Compound	Space group	System	Theory	Remark	Result	experiment
tetragonal Sr2HfTiO6	P4/mmm	under 10 GPa	r²SCAN	-	atomic volume 12.3 Å3/atom	-
trigonal GaAl5P6	P31m	-	PBEsol	-	unit-cell edge length a 6.680 angstrom; lattice constant c 6.338 angstrom; crystallographic density D_x 2.647 g/cm3; average nearest-neighbor distance ⟨d_NN⟩ 2.363 angstrom; shortest Ga–neighbor distance in the first coordination shell 2.360 angstrom; largest Ga–ligand distance in the first coordination shell 2.366 angstrom	-
SnGeO4	Cmmm	+2.4% biaxial strain in the (100) plane, other dimensions held	sX-LDA	-	calculated direct band gap 2.243 eV	-
orthorhombic Cu5In2	Cccm	-	r²SCAN	-	atomic volume 14.5 Å3/atom	-
orthorhombic Ti3HfMn4	Fmmm	-	SevenNet-0 (machine-learned potential)	-	atomic volume 14.1 Å3/atom	-
tetragonal SrFeSn2Ge	I4mm	-	PET-OMat-S (machine-learned potential)	without LO-TO splitting	highest Γ-point phonon frequency 293 1/cm	-
trigonal ZnBeSeTe	P3m1	-	r²SCAN	-	crystallographic density D_x 5.117 g/cm3; average nearest-neighbor distance ⟨d_NN⟩ 2.403 angstrom; unit-cell edge length a 4.006 angstrom; lattice constant c 19.68 angstrom; average of the 4 shortest interatomic distances from the Be site 2.403 angstrom	-
orthorhombic BaCaAg4Ge2S8	P222	-	r²SCAN	-	effective mass of electrons 0.27 m₀	-
rhombohedral Lu2TeS	R3m	-	optB88-vdW	-	E_f -1.65 eV per atom	-
tetragonal ZrMnPd6	P4/mmm	cell parameters taken from TaMnPd6	r²SCAN	-	magnetization M 0.56 μ_B/atom	-
CrSi	P21/c	-	MACE-MPA-0 (machine-learned potential)	-	atomic volume 12.2 Å3/atom	CrSi (P213): volume 12.33 Å³/atom (diffraction)
orthorhombic URuB4	Cmmm	under uniaxial strain of +3% in the [001] direction	HSEsol	-	calculated band gap 0.00 eV	-
cubic V3Co	Pm-3n	under uniaxial strain of +1% in the [110] direction	PET-OMat-S (machine-learned potential)	-	strain energy E_s 0.854 meV per atom; uniaxial stress (tension positive) 2.210 GPa	-
Mo2Ni3Au3	Pmmn	on the lattice of Mo2Pd3Au3	SOGGA11	-	DOS within ~0.4 eV of E_F 1.225 states/eV per atom; spin polarisation near the Fermi level 3.42 %; largest local magnetic moment (spin contribution) 0.647 Bohr magnetons	-
cubic Pd3In	Pm-3m	under uniaxial strain of -0.8% in the [111] direction	PBEsol+DMFT	-	long-time d-shell moment in the paramagnet (maximum over sites) 0.030 Bohr magnetons; largest equal-time local magnetic moment of any d shell 0.671 Bohr magnetons; m*/m_band 1.052	-
TaTiSn2Se8	C2/m	-	LDA	-	DOS within ~0.4 eV of E_F 0.435 states/eV per atom	-
tetragonal LaGdBiO2	P4/mmm	-	PBEsol	-	magnetization M 1.39 μ_B/atom	-
tetragonal Cu8Si	I4/mmm	-	PET-OMAD-S (machine-learned potential)	-	E_f -0.05 eV per atom	-
NbRuIrCu	Pmmm	-	r²SCAN	-	largest Nb–ligand distance in the first coordination shell 2.802 angstrom	-
cubic CoIn2	Fm-3m	-	PBEsol	-	E_f 0.08 eV per atom	-
orthorhombic C4H5NO3	P2_12_12_1	under 3 GPa	SevenNet-0+D3(BJ) (machine-learned potential)	-	atomic volume 7.9 Å3/atom	C4H5NO3 (P212121) at ambient pressure: volume 9.41 Å³/atom (133 K, diffraction)
rhombohedral Ba2PtNiO6	R-3m	cell parameters taken from Sr2PtNiO6	r²SCAN	doubtful: the run may have ended in a false, metastable or unconverged electronic or spin state	DOS within ~0.2 eV of E_F 0.912 states/eV per atom; spin polarisation near the Fermi level 17.75 %; largest local magnetic moment (spin contribution) 1.410 Bohr magnetons	-
C40 TiSi2	-	-	WC	-	DOS within ~0.2 eV of E_F 0.419 states/eV per atom	-
tetragonal Ba2In7Sn	P-4m2	under 1 GPa	r²SCAN	-	unit-cell edge length a 5.040 angstrom; lattice constant c 11.79 angstrom; crystallographic density D_x 6.639 g/cm3; average nearest-neighbor distance ⟨d_NN⟩ 3.071 angstrom; shortest Ba–neighbor distance in the first coordination shell 3.830 angstrom; largest Ba–ligand distance in the first coordination shell 3.882 angstrom	-
Hf4RhCu	Cmmm	-	PBEsol	-	DOS within ~0.2 eV of E_F 0.540 states/eV per atom	-
RhCoZnAl	F-43m	-	PBEsol	-	unit-cell edge length a 5.815 angstrom; crystallographic density D_x 8.588 g/cm3; average nearest-neighbor distance ⟨d_NN⟩ 2.518 angstrom	-
monoclinic Ba2Lu2O5	C2/m	-	SCAN	doubtful	directionally averaged hole effective mass (harmonic mean) 1.568 m₀	-
monoclinic Cd3BeS2Te2	Pm	-	MACE-MPA-0 (machine-learned potential)	-	shear modulus (VRH average) 16.61 GPa; Hill-averaged Young's modulus 44.44 GPa; VRH Poisson's ratio 0.338; polycrystalline longitudinal elastic wave velocity v_l 3.688 km/s; S-wave velocity of the polycrystalline material 1.824 km/s; Debye temperature Θ_D from the average sound velocity 201.5 K	-
orthorhombic SO2	Aea2	under uniaxial strain of +1.6% in the [100] direction	B1WC	-	calculated band gap 4.39 eV	-
tetragonal Mo2NiCo	P4/mmm	-	r2SCAN+rVV10	doubtful	DOS within ~0.2 eV of E_F 0.834 states/eV per atom; average Fermi velocity 3.359 10⁵ m/s	-
GeSnSTe	P4/mmm	at 2 GPa	LDA	-	atomic volume 24.2 Å3/atom	-
tetragonal Pb2Li2STeF2	P4mm	-	GLLB-SC	-	effective mass of electrons 0.33 m₀	-